Computed values

[DFT (PBEsol)] Ca3MgPNI2 (Pm): mean atomic volume = 24 Å³/atom
[DFT (PBEsol)] Sr8Pt2PdAu (P-1): mean atomic volume = 38 Å³/atom
[HSE06 hybrid DFT] GeSi4C (Cm): mean atomic volume = 17 Å³/atom
[r2SCAN+rVV10] MgZn3TeS2Se (Amm2): mean atomic volume = 23 Å³/atom
[vdW-DF2] β-ZrSi (Cmcm): mean atomic volume = 19 Å³/atom; vs experimental value: volume = 17.49 Å³/atom (diffraction)
[SevenNet-l3i5 (machine-learned potential)] SnGeC2 (Cmmm): mean atomic volume = 15 Å³/atom
[MACE-MPA-0+D3(BJ) (machine-learned potential)] Ca2AsPS6 (R3), biaxial ε∥ = -1%, (0001) plane: mean atomic volume = 23 Å³/atom
[r2SCAN meta-GGA] Ba2ScTiO6 (Fm-3m): mean atomic volume = 14 Å³/atom
[r2SCAN meta-GGA] Ca3CdRu2Zn6 (R3m): mean atomic volume = 18 Å³/atom
[HSE12] δ′-NbN (P63/mmc): mean atomic volume = 10 Å³/atom; vs experimental value: volume = 10.55 Å³/atom (diffraction)
[DFT (PBEsol)] Pb2SSe (C2/m), biaxial ε∥ = -3%, (001) plane: mean atomic volume = 26 Å³/atom
[DFT-LDA] Al2CS (I-42d): mean atomic volume = 15 Å³/atom